DFT results

crystal, symmetry, system, functional, formation energy per atom [eV atom⁻¹], observed
Sr2Y2O5, P21/m, -, r2SCAN meta-GGA, -3.42, -
WSe2, C2/m, no spin, r2SCAN meta-GGA, -0.52, WSe2 (P63/mmc): formation enthalpy -190 kJ/mol (at 298 K)
monoclinic CrGa3Te6, "P2_1/m, No. 11", -, r2SCAN+rVV10, -0.38, -
ScAl3O6, Pna21, -, r2SCAN meta-GGA, -3.41, -
Cr2Sn2S5, Pnma, -, HSE06+D3, -0.82, -
monoclinic Li2B3O4N, "Pm, No. 6", -, r2SCAN meta-GGA, -2.24, -
orthorhombic NbInF8, "P2_12_12, No. 18", -, r2SCAN+rVV10, -3.15, -
trigonal Al4Be15O21, "P31m, No. 157", -, HSE06 hybrid DFT, -2.90, -
monoclinic Nb7Ge, "C2/m, No. 12", -, r2SCAN meta-GGA, -0.10, -
triclinic NiSiO4, "P1, No. 1", -, r2SCAN+U, -1.96, -
orthorhombic BiCu5Y2, "Amm2, No. 38", -, r2SCAN meta-GGA, -0.22, -
hexagonal ThC, "P6_3/mmc, No. 194", -, r2SCAN meta-GGA, -0.38, "ThC (Fm-3m): formation enthalpy -123.8 kJ/mol (298 K, standard enthalpy of formation)"
TiNbVIn, F-43m, -, r2SCAN meta-GGA, -0.15, -
monoclinic Ga2FeS5, "P2/c, No. 13", -, r2SCAN+rVV10, -0.53, -
cubic MnNaK2H6, "Fm-3m, No. 225", -, r2SCAN meta-GGA, -0.24, -
cubic Sn12Fe4YSr3, "Pm-3n, No. 223", -, r2SCAN meta-GGA, -0.17, -
trigonal VTe2, "P-3m1, No. 164", -, r2SCAN+rVV10, -0.44, -
NiAuSn2Bi4, P3m1, -, r2SCAN+rVV10, -0.06, -
orthorhombic Co2FeTc, "Cmcm, No. 63", -, DFT (PBEsol), -0.03, -
rhombohedral InSe, "R-3, No. 148", -, r2SCAN+rVV10, -0.56, "InSe (phase not stated): formation enthalpy -118 kJ/mol, or -0.6115 eV/atom (298.15 K)"
monoclinic BeZnMgS3, "P2_1, No. 4", -, r2SCAN+rVV10, -1.26, -
monoclinic MnCu5O4, "C2/m, No. 12", -, r2SCAN+U, -0.89, -
orthorhombic BiCuC2O6, "Pbcn, No. 60", -, r2SCAN+rVV10, -1.27, -
monoclinic ZrSr3Se5, "C2/m, No. 12", -, r2SCAN+rVV10, -2.06, -
monoclinic Mo2ZrO6, "P2_1/c, No. 14", -, r2SCAN meta-GGA, -2.54, -
tetragonal Th2YO2Se3, "I4/mmm, No. 139", -, r2SCAN meta-GGA, -2.89, -
cubic GaFe6Ge, "Fm-3m, No. 225", -, r2SCAN meta-GGA, -0.10, -
orthorhombic In2Ca2O5, "Cmcm, No. 63", no spin, r2SCAN meta-GGA, -2.45, -
rhombohedral Ti5Si, "R32, No. 155", -, r2SCAN meta-GGA, -0.30, -
rhombohedral Gd4Ba3O9, "R32, No. 155", -, r2SCAN meta-GGA, -3.36, -
skutterudite CoAs3, "Im-3, No. 204", -, r2SCAN meta-GGA, -0.28, -
cubic Laves phase Ir2Ho, -, -, r2SCAN meta-GGA, -0.92, -